DFT results

ordered Ga$_{1.5}$Al$_{0.5}$O$_{3}$ (R3, rhombohedral) (biaxial ε$_{∥}$ = -1.5%, (0001) plane) was studied in DFT (LDA), where its computed band gap E$_{g}$ equals 3.05 eV. When Ga1.5Al0.5O3 (alloy, monoclinic beta, C2/m) is measured, the band gap is 5.15 eV (film, XPS energy loss onset).
Ta$_{3}$Ti$_{2}$C$_{5}$ (C2/m, monoclinic) (ε_[010] = -0.75%, uniaxial) was studied in AM05, where its computed band gap E$_{g}$ equals 0.00 eV.
Within PBE+D3(BJ), Sn$_{5}$SbAs$_{6}$ (Cm, monoclinic) is found to have a computed band gap E$_{g}$ of 0.00 eV.
Within r²SCAN+rVV10, ScVC$_{2}$ (R$\bar{3}$m, rhombohedral) (biaxial ε$_{∥}$ = +1.5%, (0001) plane) is found to have a computed band gap E$_{g}$ of 0.00 eV.